## tetragonal Cs$_2$K$_2$OAt$_2$ [I4/mmm, No. 139]
GGA-PBEsol results
energy of formation: -1.35 eV per atom

## AgAlS2 [P-4m2]
HSE results
energy of formation: -0.86 eV per atom

## β-TaNO [P2$_1$/c, No. 14]
vdW-DF2 results
volume: 11.5 Å³ per atom
measured: volume 10.76 Å³/atom (diffraction)

## trigonal Ta$_3$ZrVN$_5$ [P3m1, No. 156], on the lattice of Ta3NbVN5
PBEsol+DMFT results
largest lasting moment of a d shell in the paramagnet: 0.057 μB
largest instantaneous moment of a d shell: 1.684 μB
mass enhancement of the quasiparticles: 1.026

## trigonal VWCN [P3m1, No. 156], -0.8% uniaxial strain along [11-20]
HSE results
density of states within about 0.2 eV of the Fermi level: 0.083 states/eV per atom

## monoclinic ordered LaSn$_{0.75}$Ge$_{0.25}$ [Cm, No. 8]
BEEF-vdW results
calculated band gap: 0.00 eV

## orthorhombic ordered Ga$_{0.75}$Al$_{0.25}$As [Amm2, No. 38]
GGA-PBEsol results
volume: 22.7 Å³ per atom

## tetragonal TaRu$_2$Cu [I-4m2, No. 119]
GGA-PBEsol results
remark: doubtful
resistivity at 300 K: 95.2 μΩ cm

## baddeleyite-type NbNO [P2$_1$/c, No. 14]
HSE results
calculated band gap: 2.73 eV
measured: NbNO (P21/c): band gap 2.1 eV (film)

## tetragonal LaPdZnGe$_2$ [I-4m2, No. 119], +2% biaxial strain in the (110) plane
r²SCAN results
density of states within about 0.2 eV of the Fermi level: 0.246 states/eV per atom
energy relative to the unstrained cell: 7.640 meV/atom
mean in-plane stress, positive in tension: 3.072 GPa

## orthorhombic LaYGaSi [Amm2, No. 38]
MACE-MPA-0 (machine-learned potential) results
lowest optical phonon at the zone centre (negative if imaginary): 93.22 cm⁻¹

## monoclinic Cu$_2$AgAl$_3$O$_6$ [C2/m, No. 12]
DFT-LDA results
mean electron mass: 0.68 electron masses

## tetragonal BeCu$_2$SnTe$_4$ [I-4, No. 82], -2.4% uniaxial strain along [100]
SCAN+rVV10 results
calculated band gap: 0.00 eV

## monoclinic Ta$_2$Nb$_7$ [C2/m, No. 12]
HSE results
volume: 17.9 Å³ per atom

## rhombohedral VCr$_3$S$_6$ [R-3, No. 148]
HISS results
remark: not the ground state
net moment: 1.10 μB per atom
measured: V0.25Cr0.75S1.5 (alloy, R-3): saturation moment per atom 0.092 μB (5 K, SQUID)

## trigonal CaZrP$_2$O$_8$ [P-3m1, No. 164]
MS-PBEl results
volume: 13.7 Å³ per atom

## tetragonal YInOSe$_2$ [P4/nmm, No. 129]
MACE-MPA-0 (machine-learned potential) results
shear modulus (Hill average): 30.98 GPa
Young's modulus (Hill average): 80.58 GPa
elastic constant C11: 118.9 GPa
elastic constant C12: 38.84 GPa
elastic constant C13: 50.87 GPa
elastic constant C33: 88.95 GPa

## AgZnVS2O2 [C2]
PBEsol+U results
calculated band gap: 1.15 eV

## In2RbKAs2O [Cm]
r²SCAN results
remark: doubtful
hole mass (harmonic mean over directions): 0.391 m_e

## hexagonal ScS [P-6m2, No. 187]
r²SCAN results
volume: 18.2 Å³ per atom
measured: ScS (Fm-3m): volume 17.23 Å³/atom (diffraction)

## tetragonal ordered LaSc$_2$In$_{1.5}$Ga$_{1.5}$ [I4/mmm, No. 139]
HSE results
energy of formation: -0.56 eV per atom

## monoclinic GePbSi$_2$C$_3$Sn [Cm, No. 8]
r²SCAN results
lowest optical phonon at the zone centre (negative if imaginary): 102.4 cm⁻¹

## orthorhombic BaYAgSe$_3$ [Cmcm, No. 63]
GGA-PBEsol results
remark: without LO-TO splitting
top optical phonon: 193 cm⁻¹

## tetragonal IrPdGe$_4$ [P4/mmm, No. 123], on the lattice of IrNiGe4
r²SCAN results
density of states within about 0.2 eV of the Fermi level: 0.226 states/eV per atom

## rhombohedral ordered Mg$_{0.75}$Cd$_{0.25}$O [R-3m, No. 166]
GGA-PBEsol results
bulk modulus: 152 GPa

## CaCu2Zn2B [P4/mmm]
HISS results
elastic constant C33: 153.1 GPa
elastic constant C44: 50.88 GPa
Poisson's ratio (Hill average): 0.281
longitudinal speed of sound in a polycrystal: 5.123 km/s
transverse speed of sound in a polycrystal: 2.825 km/s
elastic Debye temperature: 377.5 K

## cubic MgHf$_2$Ir [Fm-3m, No. 225]
AM05+SOC results
density of states within about 0.2 eV of the Fermi level: 0.846 states/eV per atom
mean Fermi velocity: 2.573 10⁵ m/s

## monoclinic Ga$_2$S$_2$Te [Cc, No. 9], +3% uniaxial strain along [100]
r²SCAN results
calculated smallest direct gap: 2.159 eV

## hexagonal Ti$_4$C$_2$GeCd [P-6m2, No. 187]
GGA-PBEsol results
density of states within about 0.2 eV of the Fermi level: 0.441 states/eV per atom
shear modulus (Hill average): 91.84 GPa
Young's modulus (Hill average): 227.5 GPa
elastic constant C11: 294.7 GPa
elastic constant C12: 84.85 GPa
elastic constant C13: 70.85 GPa

## orthorhombic AsInO$_3$ [Pna2$_1$, No. 33]
r²SCAN results
remark: doubtful
hole mass (harmonic mean over directions): 1.708 m_e

## trigonal Cd$_3$Zn$_3$SeTe$_5$ [P3m1, No. 156], +1% uniaxial strain along [0001]
HSE results
lattice constant a: 4.418 Å
lattice constant c: 22.20 Å
density: 5.534 g/cm³
mean distance to the nearest neighbour: 2.692 Å
shortest distance from Zn to its first shell of neighbours: 2.486 Å
longest distance from Zn to its first shell of neighbours: 2.701 Å

## monoclinic SnHfSi$_2$O$_8$ [C2/m, No. 12]
GGA-PBEsol results
bulk modulus: 247 GPa